DFT results

rutile GeO2; HSE06 hybrid DFT; computed energy band gap 3.92 eV [measured: band gap 4.68 eV (rutile, 10 K, optical absorption)]
SrBaRu2O6 (No. 225), biaxially strained by -3% in the (001) plane; DFT (PBE) (remark: doubtful); magnetic moment 0.25 Bohr magnetons per atom
HfSn2S3Se3 (No. 8); r2SCAN+rVV10; computed E_g (direct) 1.136 eV
Mn2AlB2 MAB phase (No. 65); DFT (PBEsol); density of states N(E) averaged over approximately E_F ± 0.2 eV 0.541 states/eV per atom; spin polarization around the Fermi energy 19.07 %; max. atomic spin moment m_s 0.347 Bohr magnetons [measured: ordered moment 0.71 μB (for Mn, at 1.6 K, by neutron diffraction)]
Sc4InAl2GaN8 (No. 10), +1% axial strain in the [010] direction; DFT (PBEsol); directional harmonic mean hole mass ⟨1/m_h*⟩⁻¹ 0.313 m_0; strain energy 1.229 meV per atom; uniaxial stress (+ tensile, − compressive) 3.744 GPa
HfSn3Se8 (No. 65), P = 1 GPa; DFT (PBEsol); computed energy band gap 0.00 eV
SrPbZr2O6 (No. 121), biaxially strained by -1.5% in the (001) plane; mBJ; computed E_g (direct) 4.249 eV
PtCuAsS2 (No. 36), +1.2% axial strain in the [010] direction; r2SCAN meta-GGA; mean atomic volume 17.6 Å^3/atom [measured: unstrained PtCuAsS2 (Cmc21): volume 17.45 Å³/atom (diffraction)]
Zn2CdPb (No. 216); LAK; formation enthalpy 0.30 eV atom⁻¹
Co3Au3O8 (No. 155); DFT (PBE); magnetic moment 0.33 Bohr magnetons per atom
Mn11ZnO16 (No. 5); PBE+U; magnetic moment 0.18 Bohr magnetons per atom
double perovskite Ba2CaOsO6, P = 3 GPa; DFT (PBEsol); mean atomic volume 14.0 Å^3/atom [measured: Ba2CaOsO6 (Fm-3m) at ambient pressure: volume 14.60 Å³/atom (diffraction)]